{"compound": "O4SiTi", "space_group": "Cmmm", "system": "(010) plane strained biaxially by -2.25%", "measured": "Ti0.5Si0.5O2 (alloy): static permittivity 23 (sol-gel film calcined at 600 C, 0.5 kHz to 13 MHz, approximate)", "method": "DFT (PBEsol)", "remark": "doubtful", "εs": 40}
{"compound": "Mg2S3Te3Zn4", "space_group": "P3m1", "method": "PET-OMat-S (machine-learned potential)", "elastic constant C44 [GPa]": 14.28, "VRH Poisson's ratio": 0.320, "polycrystalline longitudinal sound velocity [km/s]": 4.212, "isotropic aggregate VS [km/s]": 2.168, "ΘD (elastic) [K]": 244.4}
{"compound": "Ca2Mn2N", "space_group": "P4/mmm", "system": "(001) plane strained biaxially by -0.5%", "method": "CHGNet 0.3.0 (machine-learned potential)", "E(ε) − E(0) [meV per atom]": 0.343, "average in-plane stress (tensile positive) [GPa]": -0.518}
{"compound": "FeNa2O3", "space_group": "Cmc21", "system": "(001) plane strained biaxially by -0.5%", "method": "DFT (PBEsol)", "largest atomic spin magnetic moment [μ_B]": 2.605, "E(ε) − E(0) [meV per atom]": 0.268, "average in-plane stress (tensile positive) [GPa]": -0.485}
{"compound": "C2HfN3Zr4", "space_group": "Cm", "method": "r2SCAN meta-GGA", "mean density of states in a window of roughly ±0.2 eV centred on EF [states/eV per atom]": 0.237}
{"compound": "SSeTi2", "space_group": "Pmm2", "system": "(010) plane strained biaxially by +3.6%", "method": "SevenNet-l3i5 (machine-learned potential)", "E(ε) − E(0) [meV per atom]": 29.48, "average in-plane stress (tensile positive) [GPa]": 7.847}
{"compound": "GeS", "space_group": "P63mc", "measured": "GeS (Pnma): smallest direct gap 1.7 eV (single crystal, 20 K, photoreflectance)", "method": "DFT-LDA", "theoretical lowest direct bandgap [eV]": 0.865}
{"compound": "In4PSb3", "space_group": "P-43m", "method": "DFT (PBEsol)", "remark": "without LO-TO splitting", "maximum zone-center phonon frequency (no LO-TO splitting) [cm-1]": 274}
{"compound": "O3PdSr2", "space_group": "Immm", "system": "(100) plane strained biaxially by +1.5%", "method": "HSE06@PBE", "theoretical lowest direct bandgap [eV]": 2.050}
{"compound": "SnHfSiO6", "space_group": "P2221", "system": "P2221 order with 100% unlike pairs", "method": "DFT (PBE)", "total-energy difference E − E(ordered P2) [meV per atom]": 1.074}
{"compound": "O6PbSrTi2", "space_group": "Fm-3m", "method": "PET-OMAD-S (machine-learned potential)", "volume per atom [A^3/atom]": 12}
{"compound": "As2O6Pd", "space_group": "P-31m", "measured": "a = 4.82, c = 4.665 Å (290 K, X-ray powder diffraction)", "method": "DFT (PBE)", "density [g/cc]": 5.918, "mean nearest-neighbor separation [Å]": 1.915, "unit-cell parameter a [Å]": 4.931, "lattice constant c [Å]": 4.694, "average Pd-site bond length (6 nearest neighbors) [Å]": 2.241}